First-principles data

Q: What does DFT-PBEsol give for a (100)-oriented surface of Ni2CaSi2 (space group I4/mmm, tetragonal) (7.9 Å film)?
A: The density of states N(E) averaged over approximately EF ± 0.2 eV is 0.553 states/eV per atom.

Experimentally, SnSe2 (P-3m1) has an electron affinity of 5.18 eV (n-type).
Task: estimate the HSE06@PBE result for a two-dimensional (2D) nanosheet of CdI2-type SnSe2 (2 layers).
Answer: electron affinity 5.14 eV

Q: What does DFT (r2SCAN) give for a P dopant on a Ge site (site 2 of 3) in SnSi5C3Ge3 (space group Cm, monoclinic) (8.33% P)?
A: The density of states N(E) averaged over approximately EF ± 0.4 eV is 0.113 states/eV per atom.

Q: What does DFT-PBEsol give for a (010)-oriented surface of sinoite (Si2N2O) (8.3 Å film)?
A: The electron affinity is 3.73 eV.

Task: estimate the DFT (r2SCAN) result for a two-dimensional (2D) nanosheet of Sn2Ge2TeSe7.
Answer: formation energy per atom -0.20 eV per atom

Task: estimate the MACE-MPA-0+D3(BJ) (machine-learned potential) result for a Sb dopant on a Se site (site 2 of 4) in WMoSe4 (space group P-3m1, trigonal) (1 in 24).
Answer: substitution energy 1.77 eV

Q: What does DFT-PBEsol give for the (010) surface of PdNiSi2 (space group P21/m) (8.5 Å film)?
A: The nearest-neighbor distance averaged over all atoms is 2.284 Å, the distance between the top and bottom atomic planes of the slab is 6.630 Å and the minimum interatomic distance is 2.206 Å.

Q: What does PBE+D3(BJ) give for Mo3WS8 (space group Cm, monoclinic)?
A: The formation energy per atom is -1.01 eV per atom.

Task: estimate the DFT (r2SCAN) result for a (11-20)-oriented surface of AlGaNAs (space group P3m1, trigonal) (5.4 Å film).
Answer: ionization energy 5.33 eV

Q: What does DFT-PBEsol give for a (11-20)-oriented surface of CrAgTe2 (space group P-3m1, trigonal) (4.2 Å film)?
A: The γ_surf is 0.35 J m-2.

Task: estimate the DFT-PBEsol result for neutral antisite C on the N sublattice in Ti2Hf2C3N (space group R3m, rhombohedral) (32-atom cell).
Answer: average outward breathing displacement of the defect's nearest neighbours -0.011 Å and maximum atomic displacement in the host lattice 0.018 Å

In the lab, BaN2 (C2/c) shows a volume of 18.39 Å³/atom (295 K, diffraction).
Task: estimate the DFT-PBEsol result for BaN2 (space group C2/c, monoclinic).
Answer: V/N 17.8 A^3/atom

Q: What does DFT-PBE give for the (100) surface of InGa2As3 (space group Imm2) (8.1 Å film) (remark: doubtful: the cell isn't fully relaxed)?
A: The γ_surf is 0.49 J m-2.

Task: estimate the DFT-PBE result for Ti3MoN2 (space group Imm2).
Answer: formation energy per atom -1.08 eV per atom

Task: estimate the RPBE+D3 result for a (110) thin film of GeSe2 (about 7 Å thick).
Answer: work function φ 4.65 eV

Task: estimate the DFT-PBEsol result for Mg6SeTe5 (space group Cm, monoclinic).
Answer: average distance between Mg and its 4 nearest neighbours 2.754 Å

Task: estimate the DFT (r2SCAN) result for a (010)-oriented surface of Sr3As4 (space group Fdd2, orthorhombic) (8.9 Å film).
Answer: γ_surf 0.55 J m-2

Task: estimate the DFT-PBEsol result for a (001)-oriented surface of NiRuSi2 (space group P21, monoclinic) (4.6 Å film).
Answer: work function φ 4.52 eV

Task: estimate the DFT-PBEsol result for the (001) surface of Mo (space group Im-3m) (9.4 Å film).
Answer: nearest-neighbor distance averaged over all atoms 2.627 Å, distance between the top and bottom atomic planes of the slab 7.510 Å and minimum interatomic distance 2.601 Å

Task: estimate the vdW-DF-C09 result for a neutral vacancy on the Ta sublattice in Ta2HfC3 (space group Immm, orthorhombic) (30-atom cell, from the pure elements) (remark: doubtful: it includes the strain energy of another functional's geometry).
Answer: ΔEf 5.62 eV

Task: estimate the DFT-PBE result for BaSrPt2Sb6 (space group Amm2).
Answer: formation energy per atom -0.53 eV per atom

Task: estimate the RPBE result for a (001)-oriented surface of CoIr (space group C2/m, monoclinic) (4.3 Å film).
Answer: net magnetic moment μ 1.25 μ_B/atom

Q: What does DFT-PBE give for NbTa2Si6 (space group C222, orthorhombic)?
A: The V/N is 14.7 A^3/atom.

Q: What does revPBE+D3(BJ) give for a (110) thin film of Ca2SrPBi (about 9 Å thick (on the ordered crystal's own axes))?
A: The ionization energy is 3.54 eV.